[r2SCAN] KNaLaNbO5 (P4/nmm): static permittivity = 14
[r2SCAN+U and HSE06] Ba3YFe2O9 (P3m1): static permittivity = 27
[r2SCAN] wollastonite (CaSiO3) (P-1): static permittivity = 7 [experimental value: static permittivity 6 (wollastonite)]
[r2SCAN] KBe2B3O7 (C2/c): static permittivity = 5
[r2SCAN and r2SCAN+rVV10] K5CuSb2 (R-3m): static permittivity = 12
[r2SCAN and r2SCAN+rVV10] BaLa2Ge2S8 (Cc): static permittivity = 12
[r2SCAN+U and HSE06] MgMnO3 ilmenite: static permittivity = 12
[r2SCAN+U and HSE06] CoIn2SnO6 (R3): static permittivity = 12
[r2SCAN and r2SCAN+rVV10] ordered Hg0.5Cd0.5Te (Pnma): static permittivity = 11
[r2SCAN+U+rVV10 and HSE06] low-temperature CrI3: static permittivity = 7
[r2SCAN+U and HSE06] GdCrO3 (Pnma): static permittivity = 17 [experimental value: static permittivity 27.1 (polycrystal, impedance spectroscopy)]
[r2SCAN and HSE06] GdCuS2 (P21/c): static permittivity = 18
[r2SCAN] apatite-type Sr5(PO4)3Cl: static permittivity = 9
[r2SCAN] Ba3Ga2N4 (Pnna): static permittivity = 28
[r2SCAN] T2-MgAl2C2: static permittivity = 20
[r2SCAN+U and HSE06] Ba2Fe2As4O11 (I4/mcm): static permittivity = 9
[r2SCAN and r2SCAN+rVV10] Ba3PtS2 (Immm): static permittivity = 14
[r2SCAN+rVV10 and HSE06] Fe(C3H6O)2(SCN)2 (P-1): static permittivity = 4
[r2SCAN] alpha-Y2NCl3: static permittivity = 11
[r2SCAN and HSE06] CuPtO2 (Pmna): static permittivity = 10
[r2SCAN] 6H hexagonal perovskite Ba3SrTa2O9: static permittivity = 20
[r2SCAN and r2SCAN+rVV10] ordered Cd0.5Zn0.5Te (I-42d): static permittivity = 10
[r2SCAN] Ba2SrIn2O6 (I4/mmm): static permittivity = 21
[r2SCAN] CaBi4O9 (P2/c): static permittivity = 26
[r2SCAN] Ca2AlRhO5 (Cmc21): static permittivity = 13
[r2SCAN and r2SCAN+rVV10] ordered In0.5Al0.5Sb (R3m): static permittivity = 14
[r2SCAN] Ca5Te3O14 (Cmce): static permittivity = 19
[r2SCAN+rVV10 and PBEsol] KGdTe2 (R-3m): static permittivity = 13
[r2SCAN+U and HSE06] Zn3Mn9O16 (P-4m2): static permittivity = 11
[r2SCAN and r2SCAN+rVV10] SrIn(BF4)F2 (P1): static permittivity = 7
[PBEsol+U] Eu2BN2Br (R-3m): static permittivity = 9
[r2SCAN] ZnGa2S4 (P-42m): static permittivity = 9